Crystal	Space group	System	Theory	Remark	Result	observed
Ca₆SiGeO₂	P4/mmm, no. 123	superlattice with 1/1 periodicity	DFT-r2SCAN	-	computed bandgap energy 0.20 eV	Ca6SiGeO2 (alloy, Pnma): band gap 0.84 eV (diffuse reflectance)
Ni₂AsSe₂	-	freestanding sheet	DFT (LDA)	-	mean density of states in a window of roughly ±0.2 eV centred on EF 0.528 states/eV per atom	-
Mg2C3	C2/m	-	DFT-r2SCAN	-	formation energy 0.03 eV per atom	Mg2C3 (Pnnm): formation enthalpy 80 kJ/mol (298 K)
In₃Ir₂	P3̄m1, no. 164	-	DFT-HSE06	-	computed bandgap energy 0.00 eV	-
CoFeLa₄Ba₂	R3m, no. 160	superlattice with 1/1 periodicity	MACE-MPA-0 (machine-learned potential)	-	formation energy 0.04 eV per atom	-
RhCsS₂	R3̄m, no. 166	-	SOGGA	-	effective mass of electrons 0.37 mₑ	-
RuFe₂Cr	I4̄m2, no. 119	-	DFT-r2SCAN	doubtful	atomic volume 12.9 Å^3/atom	-
HfZrTi2Ir2	Pmma	2 + 2 superlattice	DFT-r2SCAN	-	atomic volume 17.3 Å^3/atom	-
PtPdV	Pmmm, no. 47	superlattice with 1/1 periodicity	DFT-r2SCAN	-	compression modulus 242 GPa	-
Al₂YLaO₆	P4/mmm, no. 123	superlattice with 2/2 periodicity	evGW0@r2SCAN	doubtful: the result may have an error that comes from the set-up or the analysis	strong-absorption onset (α = 10 μm⁻¹) 6.590 eV; refractive index n (λ = 193 nm) 2.603; optical extinction coefficient at a wavelength of 193 nm 0.058	-
CrCu₂SbTe₄	R3̄m, no. 166	superlattice with 2/2 periodicity	DFT-r2SCAN	-	net magnetization 0.38 Bohr magnetons per atom	-
ZrTaSiGe3	Pmm2	1 + 1 superlattice	PET-MAD-S 1.6 (machine-learned potential)	-	GH 71.24 GPa; aggregate Young's modulus Y (VRH) 179.7 GPa; isotropic Poisson ratio (VRH) 0.261; longitudinal wave velocity of the polycrystalline aggregate 5.060 km/s; polycrystalline transverse sound velocity 2.878 km/s; Debye temperature (elastic) 372.8 K	-
Ir₃Co₃Sc₂B₄	P6/mmm, no. 191	superlattice with 1/1 periodicity	mBEEF	-	net magnetization 0.13 Bohr magnetons per atom	-
Ni₂PtFe	I4̄m2, no. 119	-	DFT-PBEsol	-	computed bandgap energy 0.00 eV	-
Fe₂Sr₂As₂N	C2/m, no. 12	-	PET-OMat-S (machine-learned potential)	-	GH 35.55 GPa; aggregate Young's modulus Y (VRH) 88.99 GPa; isotropic Poisson ratio (VRH) 0.252; longitudinal wave velocity of the polycrystalline aggregate 4.341 km/s; polycrystalline transverse sound velocity 2.501 km/s; Debye temperature (elastic) 310.9 K	-
Ta₂Te₂Se₃S₃	C2, no. 5	superlattice with 2/2 periodicity	DFT-PBEsol	-	atomic volume 22.6 Å^3/atom	-